| compound | space group | method | bulk modulus B [GPa] | expt. |
|---|---|---|---|---|
| Os₃LuB₂ | No. 191 | r²SCAN | 280 | - |
| FeZnLuO₄ | No. 160 | r²SCAN+U | 170 | - |
| AuMgSb | No. 216 | r²SCAN | 79 | - |
| RuZnLaBaO₆ | No. 1 | r²SCAN | 151 | - |
| ZnCu₂SiTe₂Se₂ | No. 5 | r²SCAN | 63 | - |
| InAu₂Lu | No. 225 | r²SCAN | 109 | bulk modulus 112.5 GPa (powder) |
| FeGd₃O₆ | No. 36 | r²SCAN | 143 | - |
| IrBa₃O₅ | No. 123 | r²SCAN | 111 | - |
| Al₁₇La₂ | No. 166 | GGA-PBEsol | 78 | - |
| Ti₅CaO₁₁ | No. 14 | r²SCAN | 122 | - |
| AuGeTe | Pmn21 | r²SCAN+rVV10 | 38 | - |
| CeNb2N4 | Cmcm | r²SCAN | 230 | - |
| Rb3OF | C2/c | r²SCAN | 15 | - |
| Sn₂Zn₂As₃N | No. 5 | r²SCAN | 75 | - |
| BeZn₂O₃ | No. 36 | r²SCAN | 172 | - |
| PdSiSe₃ | No. 12 | r²SCAN | 15 | - |
| Ti₇P₄ | No. 12 | r²SCAN | 160 | - |
| Zn₆Ni₆Sc | No. 71 | r²SCAN | 145 | - |
| Rh2MnSb | I4/mmm | r²SCAN | 183 | - |
| Ga₇Li₂ | No. 8 | r²SCAN | 54 | - |
| PbPdCa | No. 62 | r²SCAN | 65 | - |
| Ta₂PrN₄ | No. 63 | r²SCAN | 258 | - |
| V₂AgLiO₄F₄ | No. 13 | r²SCAN+rVV10 | 75 | - |
| zircon-type VErO₄ | - | r²SCAN | 149 | bulk modulus 134 GPa (single crystal, single-crystal XRD in helium) |
| MnNdSi | No. 129 | r²SCAN | 75 | - |
| Bi₂Pd₃P | No. 36 | r²SCAN | 104 | - |
| Dy₆C₃S₂ | No. 12 | r²SCAN | 95 | - |
| In₅PdCa | No. 123 | GGA-PBEsol | 59 | - |
| In₂ZnTeS₃ | No. 10 | r²SCAN+rVV10 | 37 | - |
| GaRh₆Mn₅ | No. 65 | r²SCAN | 182 | - |
| MgZnO2 | Pna21 | r²SCAN+rVV10 | 139 | - |
| Ta₂TiC₂ | No. 15 | GGA-PBEsol | 234 | - |